Simulation summary

Calculations on CdZnS2 in P-4m2, no. 115 with PET-MAD-S 1.6 (machine-learned potential) yield a shear modulus (Hill average) of 22.82 GPa, a Young's modulus (Hill average) of 61.48 GPa, an elastic constant C11 of 103.2 GPa, an elastic constant C12 of 36.03 GPa, an elastic constant C13 of 58.90 GPa and an elastic constant C33 of 88.66 GPa.
Calculations on GaAlP2 in R3m, no. 160 (at the lattice parameters of GaAlAs2) with SevenNet-0 (machine-learned potential) yield a shear modulus (Hill average) of 36.73 GPa, a Young's modulus (Hill average) of 84.95 GPa, an elastic constant C11 of 92.48 GPa, an elastic constant C12 of 17.35 GPa, an elastic constant C13 of 14.67 GPa and an elastic constant C33 of 92.60 GPa.
With PBE, we obtain for CsY2CAs in P4mm, no. 99 a shear modulus (Hill average) of 10.89 GPa, a Young's modulus (Hill average) of 28.54 GPa, an elastic constant C11 of 58.43 GPa, an elastic constant C12 of 41.44 GPa and an elastic constant C13 of 8.35 GPa.
Calculations on TaVN in P3m1, no. 156 with PET-OMAD-S (machine-learned potential) yield a shear modulus (Hill average) of 94.62 GPa, a Young's modulus (Hill average) of 251.8 GPa, an elastic constant C11 of 409.4 GPa, an elastic constant C12 of 140.9 GPa, an elastic constant C13 of 183.3 GPa and an elastic constant C33 of 394.8 GPa.
Calculations on In3Ga2AlAs6 in P-4m2, no. 115 with PET-OMAD-S+D3(BJ) (machine-learned potential) yield a shear modulus (Hill average) of 28.77 GPa, a Young's modulus (Hill average) of 75.02 GPa, an elastic constant C11 of 110.2 GPa, an elastic constant C12 of 29.35 GPa, an elastic constant C13 of 51.36 GPa and an elastic constant C33 of 89.72 GPa.
With PET-OMat-S (machine-learned potential), we obtain for BSb in P63mc a shear modulus (Hill average) of 82.82 GPa, a Young's modulus (Hill average) of 194.4 GPa, an elastic constant C11 of 217.9 GPa, an elastic constant C12 of 45.41 GPa, an elastic constant C13 of 32.03 GPa and an elastic constant C33 of 239.2 GPa.
In experiments on Ag (Fm-3m), the shear modulus is 30 GPa (fcc), the Young's modulus is 82.7 GPa (isotropic), the C11 is 119 GPa (single crystal), the C12 is 89.4 GPa (single crystal), the C44 is 46.1 GPa (single crystal) and the Poisson's ratio is 0.366 (300 K). Calculations on Ag with GFN1-xTB (tight binding) yield a shear modulus (Hill average) of 21.58 GPa, a Young's modulus (Hill average) of 60.84 GPa, an elastic constant C11 of 130.2 GPa, an elastic constant C12 of 103.3 GPa, an elastic constant C44 of 29.67 GPa and a Poisson's ratio (Hill average) of 0.410.
With PBE, we obtain for In3GaN4 in Pm-3m, no. 221 a shear modulus (Hill average) of 97.28 GPa, a Young's modulus (Hill average) of 243.8 GPa, an elastic constant C11 of 255.2 GPa, an elastic constant C12 of 119.6 GPa, an elastic constant C44 of 123.9 GPa and a Poisson's ratio (Hill average) of 0.253.
Calculations on NbAl12 in Im-3, no. 204 with MACE-MPA-0 (machine-learned potential) yield a shear modulus (Hill average) of 38.17 GPa, a Young's modulus (Hill average) of 99.90 GPa, an elastic constant C11 of 135.9 GPa, an elastic constant C12 of 62.40 GPa and an elastic constant C44 of 39.14 GPa.
With PBE, we obtain for Al2AsSb in P3m1, no. 156 a shear modulus (Hill average) of 32.35 GPa, a Young's modulus (Hill average) of 81.47 GPa, an elastic constant C11 of 103.0 GPa, an elastic constant C12 of 36.71 GPa and an elastic constant C13 of 26.82 GPa.
With PET-OMat-S (machine-learned potential), we obtain for Ru4Ge3Si in R3 a shear modulus (Hill average) of 74.24 GPa, a Young's modulus (Hill average) of 194.6 GPa, an elastic constant C11 of 288.3 GPa, an elastic constant C12 of 122.2 GPa, an elastic constant C13 of 101.5 GPa and an elastic constant C33 of 316.7 GPa.
Calculations on Ga4PSb2As in Pm, no. 6 with MACE-MPA-0 (machine-learned potential) yield a shear modulus (Hill average) of 29.63 GPa, a Young's modulus (Hill average) of 75.53 GPa, a Poisson's ratio (Hill average) of 0.275, a Vickers hardness (empirical estimate) of 4.474 GPa, a longitudinal speed of sound in a polycrystal of 4.336 km/s and a transverse speed of sound in a polycrystal of 2.417 km/s.
Calculations on IrAgCu2 in P2/m, no. 10 with PET-OMat-S (machine-learned potential) yield a shear modulus (Hill average) of 52.99 GPa, a Young's modulus (Hill average) of 143.7 GPa, a Poisson's ratio (Hill average) of 0.356, a longitudinal speed of sound in a polycrystal of 4.335 km/s, a transverse speed of sound in a polycrystal of 2.052 km/s and an elastic Debye temperature of 284.6 K.
With MACE-MPA-0 (machine-learned potential), we obtain for Ba2FeNbO6 in P4/mmm, no. 123 (remark: not the ground state) a shear modulus (Hill average) of 77.56 GPa, a Young's modulus (Hill average) of 196.0 GPa, an elastic constant C11 of 257.1 GPa, an elastic constant C12 of 92.03 GPa, an elastic constant C13 of 92.94 GPa and an elastic constant C33 of 187.1 GPa.
Measurements on HfTaC2 (alloy, Fm-3m) find a Young's modulus of 523.8 GPa. Calculations on HfTaC2 in P4/mmm, no. 123 with MACE-MPA-0 (machine-learned potential) yield a shear modulus (Hill average) of 230.5 GPa, a Young's modulus (Hill average) of 560.5 GPa, an elastic constant C11 of 633.8 GPa, an elastic constant C12 of 214.1 GPa, an elastic constant C13 of 145.6 GPa and an elastic constant C33 of 679.3 GPa.
With MACE-MPA-0 (machine-learned potential), we obtain for CdZn4O5 in Imm2, no. 44 a shear modulus (Hill average) of 35.01 GPa, a Young's modulus (Hill average) of 95.54 GPa, a Poisson's ratio (Hill average) of 0.365, a longitudinal speed of sound in a polycrystal of 5.365 km/s, a transverse speed of sound in a polycrystal of 2.477 km/s and an elastic Debye temperature of 351.4 K.
With Stillinger-Weber (force field), we obtain for Cd2ZnSTe2 in P3m1 a shear modulus (Hill average) of 21.88 GPa, a Young's modulus (Hill average) of 57.51 GPa, an elastic constant C11 of 78.36 GPa, an elastic constant C12 of 37.95 GPa, an elastic constant C13 of 34.87 GPa and an elastic constant C33 of 93.83 GPa.
Calculations on BiSbS3 in R3m, no. 160 with PBE+D3(BJ) yield a shear modulus (Hill average) of 24.83 GPa, a Young's modulus (Hill average) of 61.20 GPa, an elastic constant C11 of 97.92 GPa, an elastic constant C12 of 27.49 GPa and an elastic constant C13 of 21.18 GPa.
Calculations on BaS in Fm-3m, no. 225 (at the lattice parameters of PbS) with PBEsol yield a shear modulus (Hill average) of 32.55 GPa, a Young's modulus (Hill average) of 88.60 GPa, an elastic constant C11 of 256.0 GPa, an elastic constant C12 of 31.48 GPa and an elastic constant C44 of 9.26 GPa.
With PBEsol, we obtain for PbSn2C3 in P3m1, no. 156 (remark: doubtful) a shear modulus (Hill average) of 75.39 GPa, a Young's modulus (Hill average) of 186.1 GPa, an elastic constant C11 of 235.8 GPa, an elastic constant C12 of 71.36 GPa, an elastic constant C13 of 46.21 GPa and an elastic constant C33 of 252.1 GPa.
With RPBE, we obtain for zinc-blende SnGe a shear modulus (Hill average) of 27.91 GPa, a Young's modulus (Hill average) of 68.41 GPa, an elastic constant C11 of 68.62 GPa, an elastic constant C12 of 27.93 GPa and an elastic constant C44 of 34.51 GPa.
Measurements on NbC (Fm-3m) find a shear modulus of 182 GPa, a Young's modulus of 580 GPa, a C11 of 620 GPa (rock salt, single crystal), a C12 of 200 GPa (rock salt, single crystal), a C44 of 150 GPa (rock salt, single crystal) and a Poisson's ratio of 0.22 (cubic, 293 K). With SevenNet-l3i5 (machine-learned potential), we obtain for rock-salt NbC a shear modulus (Hill average) of 167.0 GPa, a Young's modulus (Hill average) of 421.8 GPa, an elastic constant C11 of 652.4 GPa, an elastic constant C12 of 119.2 GPa, an elastic constant C44 of 120.9 GPa and a Poisson's ratio (Hill average) of 0.263.
Calculations on NaAlTe2 in I4/mcm, no. 140 with PET-OMAD-S+D3(BJ) (machine-learned potential) yield a shear modulus (Hill average) of 14.47 GPa, a Young's modulus (Hill average) of 37.60 GPa, an elastic constant C11 of 40.76 GPa, an elastic constant C12 of 29.70 GPa, an elastic constant C13 of 14.89 GPa and an elastic constant C33 of 84.73 GPa.
Calculations on RhCo7 in Fmmm, no. 69 with PET-OMat-S (machine-learned potential) yield a shear modulus (Hill average) of 86.99 GPa, a Young's modulus (Hill average) of 221.7 GPa, a Poisson's ratio (Hill average) of 0.274, a longitudinal speed of sound in a polycrystal of 5.453 km/s, a transverse speed of sound in a polycrystal of 3.042 km/s and an elastic Debye temperature of 448.3 K.
In experiments on NbSi2 (P6222), the shear modulus is 153.2 GPa (single crystal, resonant ultrasound spectroscopy) and the Young's modulus is 362.8 GPa (single crystal, resonant ultrasound spectroscopy). Calculations on C11b NbSi2 in I4/mmm, no. 139 with MACE-MPA-0 (machine-learned potential) yield a shear modulus (Hill average) of 101.1 GPa, a Young's modulus (Hill average) of 252.2 GPa, an elastic constant C11 of 219.7 GPa, an elastic constant C12 of 129.8 GPa, an elastic constant C13 of 103.2 GPa and an elastic constant C33 of 429.4 GPa.
With MACE-MPA-0 (machine-learned potential), we obtain for Nb2Cd3Sb4 in P-43m, no. 215 a shear modulus (Hill average) of 15.70 GPa, a Young's modulus (Hill average) of 43.14 GPa, an elastic constant C11 of 73.61 GPa, an elastic constant C12 of 48.82 GPa, an elastic constant C44 of 18.38 GPa and a Poisson's ratio (Hill average) of 0.374.
Calculations on SnSi3O8 in C2, no. 5 with rigid-ion Morse (force field) yield a shear modulus (Hill average) of 21.70 GPa and a Young's modulus (Hill average) of 37.76 GPa.
With PBEsol, we obtain for MgZnGe2O6 in R3, no. 146 (at the lattice parameters of MgZnSn2O6) a shear modulus (Hill average) of 30.93 GPa, a Young's modulus (Hill average) of 66.53 GPa, an elastic constant C11 of 191.0 GPa, an elastic constant C12 of 67.93 GPa and an elastic constant C13 of -21.59 GPa.
Experiment gives SnSe (Pnma) a Young's modulus of 26.4 GPa (ultrasonic pulse echo) and a Poisson's ratio of 0.37 (ultrasonic pulse echo). Experiment gives SnSe (α, Pnma) a shear modulus of 16 GPa. With rev-vdW-DF2, we obtain for beta-SnSe in Cmcm a shear modulus (Hill average) of 19.17 GPa, a Young's modulus (Hill average) of 48.84 GPa, an energy relative to the Pnma structure of 4.20 meV/atom and a Poisson's ratio (Hill average) of 0.274.
Calculations on Ga4P2AsSb in R3m (on the lattice of In4P2AsSb) with PBEsol (remark: doubtful) yield a shear modulus (Hill average) of 22.72 GPa, a Young's modulus (Hill average) of 48.86 GPa, an elastic constant C11 of 49.31 GPa, an elastic constant C12 of 10.03 GPa, an elastic constant C13 of 1.09 GPa and an elastic constant C33 of 49.90 GPa.
With PET-OMat-S (machine-learned potential), we obtain for InAl2Sb3 in P3m1, no. 156 a shear modulus (Hill average) of 22.69 GPa, a Young's modulus (Hill average) of 58.21 GPa, an elastic constant C11 of 78.02 GPa, an elastic constant C12 of 29.68 GPa, an elastic constant C13 of 24.89 GPa and an elastic constant C33 of 86.94 GPa.
With MACE-MPA-0+D3(BJ) (machine-learned potential), we obtain for InAlBi2 in F-43m, no. 216 a shear modulus (Hill average) of 9.14 GPa, a Young's modulus (Hill average) of 25.53 GPa, an elastic constant C11 of 48.01 GPa, an elastic constant C12 of 37.86 GPa, an elastic constant C44 of 13.54 GPa and a Poisson's ratio (Hill average) of 0.397.